First-principles data

r2SCAN+rVV10 predicts that La₃Si₂ (lanthanum silicide) (space group P4/mbm) has a volume of 27.9 Å³/atom.
r2SCANh gives RbClO₃ (space group R3m) a volume of 17.2 Å³/atom. Experiment gives it a volume of 17.51 Å³/atom (diffraction).
PBE+D3 predicts that NaAsSe2 (space group Pbca) has a volume of 24.9 Å³/atom. In experiments on NaAsSe2 (Pbca), the volume is 26.13 Å³/atom (diffraction).
RPBE gives olivine-type Cd₂GeO₄ a volume of 14.9 Å³/atom. In experiments on it, the volume is 13.54 Å³/atom (diffraction).